Calculations on TaS (R-3m) with PET-MAD-S 1.6 (machine-learned potential) (remark: without LO-TO splitting) yield a top optical phonon of 128 cm⁻¹.
Calculations on stannite CuZn2InS4 (I-42m) (+2.4% uniaxial strain along [110], other dimensions held) with HSE06 yield a computed band gap of 1.94 eV.
Calculations on W (Pm-3n) (+1.5% biaxial strain in the (001) plane) with PET-OMat-S (machine-learned potential) yield a volume of 16.8 Å³ per atom. In experiments on unstrained W (Pm-3n), the volume is 16.42 Å³/atom (diffraction).
Calculations on YCoH<sub>6</sub> (yttrium cobalt hydride) (R-3m) with PBEsol yield a mean electron mass of 0.69 electron masses.
Calculations on CdSnAs<sub>2</sub> (cadmium tin diarsenide) (P-4m2) (ε<sub>biax</sub> = +1.2% in the (001) plane) with r2SCAN yield a strain normal to the (001) plane of -1.342 %.
Calculations on In<sub>3</sub>BAs<sub>3</sub>Sb (Pmm2) with PET-MAD-S 1.6 (machine-learned potential) yield a shear modulus (Hill average) of 27.34 GPa, a Young's modulus (Hill average) of 70.79 GPa, a Poisson's ratio (Hill average) of 0.295, a Vickers hardness (empirical estimate) of 4.129 GPa, a longitudinal speed of sound in a polycrystal of 4.034 km/s and a transverse speed of sound in a polycrystal of 2.177 km/s.
Calculations on CrB-type ZrAl (Cmcm) with PET-OMat-S (machine-learned potential) (remark: without LO-TO splitting) yield a top optical phonon of 374 cm⁻¹.
With r2SCAN, we obtain for CsLiMgTe2 (C2/m) a lowest optical phonon at the zone centre (negative if imaginary) of 35.23 cm⁻¹.
With PBEsol, we obtain for VNb<sub>2</sub>N<sub>3</sub> (vanadium niobium nitride) (Cm) (remark: doubtful) an electron-phonon coupling constant λ of 0.103 and an electrons' mean free path at 300 K of 18.20 nm.
With r2SCAN, we obtain for Ba<sub>2</sub>ZnO<sub>2</sub>ClBr (I4mm) (remark: without LO-TO splitting) a top optical phonon of 384 cm⁻¹.
With SG4, we obtain for Sb<sub>2</sub>AlNAs<sub>2</sub> (P3m1) a density of states within about 0.2 eV of the Fermi level of 0.291 states/eV per atom.
Calculations on vanadium aluminium carbide MAX phase (P6<sub>3</sub>/mmc) (uniaxial [11-20] strain of -2%) with HSE06 (remark: without LO-TO splitting) yield a top optical phonon of 736 cm⁻¹.